Computed values

r2SCAN predicts that TbPt4Ag (Cmmm) has a formation enthalpy of -0.6 eV/atom.
r2SCAN predicts that NbCoB3 (Cmcm) (no spin) has a formation enthalpy of -0.6 eV/atom.
r2SCAN predicts that Sc3Pd4 (R-3) has a formation enthalpy of -0.9 eV/atom.
r2SCAN gives Cr4Ni15Ga (I4/m) a formation enthalpy of 0.0 eV/atom.
r2SCAN predicts that Er2Rh3Ge (R-3m, rhombohedral) has a formation enthalpy of -1.0 eV/atom.
r²SCAN+rVV10 predicts that CuInSeS (I212121, orthorhombic) has a formation enthalpy of -0.6 eV/atom.
r2SCAN gives Ca5SeS4 (I4/mmm, tetragonal) a formation enthalpy of -2.4 eV/atom.
HSE06 gives NiV11O18 (P1, triclinic) a formation enthalpy of -2.7 eV/atom.
When FeUO4 (Pbcn) is measured, the formation enthalpy is -1600 kJ/mol (powder, oxide melt solution calorimetry). r²SCAN+U gives FeUO4 (Pca21, orthorhombic) a formation enthalpy of -2.6 eV/atom.
r2SCAN predicts that CaLa12Ni6 (Im-3, cubic) has a formation enthalpy of -0.2 eV/atom.
r2SCAN gives CaNi2Ge2 (I4/mmm) a formation enthalpy of -0.6 eV/atom.
r²SCAN+rVV10 gives Cd4Te2SeS (I-4, tetragonal) a formation enthalpy of -0.6 eV/atom.